Computed values

Ca1 O6 Sr2 W1 (space group Fm$\bar{3}$m) by HSE06@PBE -> calculated band gap 4.66 eV [experiment: Ca1 O6 Sr2 W1 (P21/c): band gap = 3.6 eV (powder, diffuse reflectance)]
wurtzite AlN by HSE06@PBE -> calculated band gap 5.38 eV [experiment: band gap = 6.2 eV (2H, 300 K)]
B1 N2 Sb1 (space group Cmm2) by r²SCAN+rVV10 -> calculated band gap 0.00 eV
ZrSi2O6 (space group C2), +2% uniaxial strain along [100] by GW (G0W0@PBE) -> calculated band gap 7.38 eV
Ta4InAlC2 (space group P-6m2) by PBEsol -> calculated band gap 0.00 eV
Au1 Li1 Se1 (space group P6$_{3}$/mmc) by HSEsol -> calculated band gap 0.00 eV
Nb1 S6 W2, 2D slab, +2.4% uniaxial strain along a shortest lattice vector by PBE -> calculated band gap 0.00 eV
Cr1 Cu1 Hf1 Se4 (space group P2/m), +2% uniaxial strain along [001], other dimensions held by HSE06 -> calculated band gap 0.67 eV
ordered AlP$_{0.5}$As$_{0.5}$ (space group P3m1) by PBEsol -> calculated band gap 1.21 eV
hexagonal Ge$_{2}$Sb$_{2}$Te$_{5}$ (space group P$\bar{3}$m1) by HSE06@PBE -> calculated band gap 0.42 eV [experiment: optical gap = 0.5 eV (hexagonal)]
ferroelectric orthorhombic HfO$_{2}$, +1.5% biaxial strain in the (001) plane by HSE06@PBE -> calculated band gap 6.29 eV [experiment: HfO2 (phase not stated): band gap = 6.0 eV (gate oxide)]
Au1 Nb1 O6 Sr2 (space group Fm$\bar{3}$m) by r2SCAN -> calculated band gap 0.00 eV
Al1 As1 Ga1 Sb1 (space group R3m), +1% uniaxial strain along [0001] by LDA -> calculated band gap 0.38 eV
Al4 As3 N1 (space group P$\bar{4}$3m) by r2SCAN -> calculated band gap 0.34 eV
Zn3In2S6 (space group P3m1), +1.2% biaxial strain in the (0001) plane by PBE+D3 -> calculated band gap 0.29 eV [experiment: unstrained Zn3In2S6 (P3m1): band gap = 2.8 eV (optical absorption)]
ordered Ge$_{0.25}$Si$_{0.75}$ (space group R3m), at 0.5 GPa by PBE -> calculated band gap 0.55 eV
Ge1 Mg1 N1 P1 (space group P3m1) by PBEsol -> calculated band gap 1.25 eV
As1 Ga1 In1 N1 (space group P3m1), +1.6% biaxial strain in the (0001) plane by PBEsol -> calculated band gap 0.00 eV
La1 Na1 O6 Zr2 (space group P4/mmm) by HSE06@PBE -> calculated band gap 5.00 eV
Cd1 Mg1 O4 Sn2 (space group Pm) by HSE06@PBE -> calculated band gap 1.26 eV
In1 K1 La1 O6 Ta1 (space group P4mm) by PBEsol -> calculated band gap 1.58 eV
Ga2 Se3 (space group P6$_{1}$), on the lattice of In2Se3 by HSE06@PBE -> calculated band gap 1.78 eV [experiment: unstrained Ga2 Se3 (phase not stated): band gap = 1.98 eV]
Hf1 N4 Si2 (space group Pm), -1% uniaxial strain along [010] by GFN1-xTB (tight binding) -> calculated band gap 1.64 eV
Ga4 S1 Se2 Te1 (space group P3m1) by LDA -> calculated band gap 0.18 eV
CsNbF6 (space group R-3), -1% uniaxial strain along [0001] by HSE06@PBE -> calculated band gap 8.24 eV
rhombohedral BaTiO3 (space group R3m) by PBE0 (remark: doubtful: the step to a band edge, which was taken from another method's bands, may not hold here) -> calculated band gap 4.51 eV [experiment: BaTiO3 (perovskite, P4mm): band gap = 3.3 eV (approximate)]
NaLiS2 (space group P3m1), +1% biaxial strain in the (0001) plane by PBEsol -> calculated band gap 1.19 eV
ordered AlSe$_{0.75}$S$_{0.25}$ (space group P3m1), -0.8% biaxial strain in the (0001) plane by PBE+D3(BJ) -> calculated band gap 1.29 eV
ordered Cd$_{0.5}$Zn$_{0.5}$O (space group P3m1), +2.25% biaxial strain in the (0001) plane, other dimensions held by HSE06 -> calculated band gap 1.45 eV
rock-salt GdBi, +1.6% biaxial strain in the (111) plane, other dimensions held by LDA -> calculated band gap 0.00 eV
ordered InSb$_{0.625}$As$_{0.375}$ (space group Pm) by LDA -> calculated band gap 0.00 eV
Ag1 Br6 Cs2 Y1 (space group Fm$\bar{3}$m) by HSE03 -> calculated band gap 4.48 eV